TiNi$_{5}$ in Cmmm, #65 (-2% uniaxial deformation along [001]) was studied in LDA, where its electronic density of states near the Fermi level (within about 0.2 eV) equals 0.987 states/eV per atom, its strain energy E$_{s}$ equals 2.259 meV/atom and its uniaxial stress (tension positive) equals -3.347 GPa.

CaIrAl3 in I4mm was studied in HSE06, where its electronic density of states near the Fermi level (within about 0.2 eV) equals 0.444 states/eV per atom.

La$_{2}$FeCoO$_{6}$ in R$\bar{3}$, #148 was studied in SevenNet-l3i5 (machine-learned potential), where its lowest optical-branch frequency at the BZ center (negative for an imaginary mode) equals 45.90 1/cm.

Mg$_{4}$Te$_{5}$O$_{3}$ in R3, #146 was studied in LDA (remark: doubtful: the cell and its end members may not have kept one structure), where its ΔH$_{mix}$ relative to MgO$_{2}$ (Pa$\bar{3}$) and MgTe$_{2}$ (Pa$\bar{3}$) equals 46.28 meV/atom.

Within HSE06, L11 PtPd in R-3m (remark: without LO-TO splitting) is found to have a highest optical phonon frequency at Γ of 215 1/cm.

Within PBEsol, Al2In2PAsSb2 in Fmm2 (+1% uniaxial strain along [100]) (remark: without LO-TO splitting) is found to have a highest optical phonon frequency at Γ of 356 1/cm.

Rb$_{3}$AuC$_{4}$N$_{4}$ in R3c, #161 (keeping the K$_{3}$AuC$_{4}$N$_{4}$ lattice) was studied in r²SCAN (remark: without LO-TO splitting), where its highest optical phonon frequency at Γ equals 2154 1/cm.

Within PET-OMat-S (machine-learned potential), Heusler TiRu$_{2}$Al in Fm$\bar{3}$m, #225 is found to have a mean atomic volume of 14.1 Å^3/atom.

Measurements on unstrained CoFe (Pm-3m) find a volume of 11.66 Å³/atom (diffraction). Within r²SCAN-L, B2 CoFe in Pm-3m (+2.4% biaxial strain in the (110) plane) is found to have a mean atomic volume of 11.7 Å^3/atom.

YAl$_{2}$Ge$_{2}$ in P$\bar{3}$m1, #164 was studied in r²SCAN, where its electronic density of states near the Fermi level (within about 0.2 eV) equals 0.299 states/eV per atom.

LaPd$_{2}$Au$_{4}$ in I4/mmm, #139 (keeping the SrPd$_{2}$Au$_{4}$ lattice) was studied in r²SCAN+SOC, where its electronic density of states near the Fermi level (within about 0.2 eV) equals 0.384 states/eV per atom.

Zr$_{6}$PtSb$_{2}$ in P$\bar{6}$2m, #189 (biaxially strained by +2.4% in the (11$\bar{2}$0) plane) was studied in r²SCAN+SOC, where its mean atomic volume equals 22.6 Å^3/atom.

As$_{4}$Se$_{3}$ in R$\bar{3}$m, #166 (P = 1.5 GPa) was studied in r²SCAN+D3(BJ), where its mean atomic volume equals 21.9 Å^3/atom.

Within PBEsol, ordered Mg$_{0.5}$Cd$_{0.25}$Zn$_{0.25}$Se$_{0.5}$S$_{0.5}$ in Cm, #8 (remark: doubtful) is found to have a reciprocal of the direction-averaged inverse hole effective mass of 0.521 m_e.

HfSiO$_{4}$ in I4$_{1}$/amd, #141 (biaxially strained by -1.5% in the (001) plane) was studied in PBEsol, where its strain energy E$_{s}$ equals 6.383 meV/atom and its average in-plane stress (tensile positive) equals -6.497 GPa.

Within MACE-MPA-0+D3(BJ) (machine-learned potential), MgVO$_{2}$ in C2/m, #12 (+1% uniaxial deformation along [100]) is found to have an ω$_{max}$(Γ) of the simulation cell of 477.5 1/cm, a strain energy E$_{s}$ of 0.640 meV/atom and a uniaxial stress (tension positive) of 1.987 GPa.

MgYScHfO$_{6}$ in R3, #146 was studied in r²SCAN0, where its ΔH$_{mix}$ relative to MgY$_{2}$HfO$_{6}$ (R3) and MgSc$_{2}$HfO$_{6}$ (R3) equals 16.90 meV/atom.

TaTiNbAu in P4mm was studied in PBEsol (remark: without LO-TO splitting), where its highest optical phonon frequency at Γ equals 259 1/cm.

Within r²SCAN, RhNiCu$_{2}$ in Pmm2, #25 is found to have a ΔE$_{f}$ of 0.05 eV/atom.

ScAsSe in I4/mmm, #139 was studied in HSE06, where its bulk modulus equals 91 GPa.

pyrophyllite dehydroxylate (Al$_{2}$Si$_{4}$O$_{11}$) (+2.25% (001) biaxial strain, out-of-plane dimension fixed) was studied in r²SCAN+D3(BJ), where its average nearest-neighbor distance ⟨d$_{NN}$⟩ equals 1.641 Å, its d$_{min}$(O–first shell) equals 1.624 Å and its longest O–neighbour distance in the first coordination sphere equals 1.966 Å.

Within r²SCAN, Ba$_{2}$SrAs$_{2}$ in P$\bar{3}$m1, #164 is found to have a reciprocal of the direction-averaged inverse hole effective mass of 0.424 m_e.

Within rVV10, TiSTe in P3m1, #156 is found to have a lowest optical-branch frequency at the BZ center (negative for an imaginary mode) of 19.77 1/cm.

Pd$_{2}$Ag$_{2}$Al in I4/mmm, #139 was studied in r²SCAN, where its ΔE$_{f}$ equals -0.50 eV/atom.

Within rVV10, ZnN$_{6}$ in P2$_{1}$/c, #14 (biaxially strained by +1% in the (100) plane) is found to have a lowest optical-branch frequency at the BZ center (negative for an imaginary mode) of 30.32 1/cm.

Within LDA, ordered Mg$_{0.125}$Zn$_{0.875}$S$_{0.75}$Se$_{0.25}$ in P3m1, #156 (remark: doubtful: it includes the strain energy of another functional's geometry) is found to have a ΔE$_{f}$ of -0.90 eV/atom.

Hf$_{2}$RuZn in P4/mmm, #123 was studied in LDA, where its ΔE$_{f}$ equals -0.49 eV/atom.

Within HISS, ScWN$_{3}$ in Pmc2$_{1}$, #26 is found to have a calculated direct gap E$_{g}$,dir of 3.429 eV.

Within HSE06, BaSrScNbO6 in Cm (+1% biaxial strain in the (001) plane, other dimensions held) is found to have a calculated energy band gap of 4.31 eV.

Ir2Ni in P-3m1 (-1% uniaxial strain along [11-20]) was studied in r²SCAN+rVV10, where its electronic density of states near the Fermi level (within about 0.2 eV) equals 1.079 states/eV per atom, its average electron speed at the Fermi level equals 4.492 10⁵ m/s, its spin polarization P close to the Fermi level equals -23.23 %, its largest on-site spin moment equals 0.529 μ_B, its strain energy E$_{s}$ equals 2.145 meV/atom and its uniaxial stress (tension positive) equals -5.408 GPa.

In experiments on V5S4 (I4/m), the volume is 14.47 Å³/atom (diffraction). V$_{5}$S$_{4}$ in I4/m, #87 was studied in vdW-DF3-opt1, where its mean atomic volume equals 13.8 Å^3/atom.

Within r²SCAN, ZrSe in P-6m2 (on the lattice of ZrTe) is found to have an electronic density of states near the Fermi level (within about 0.2 eV) of 0.119 states/eV per atom.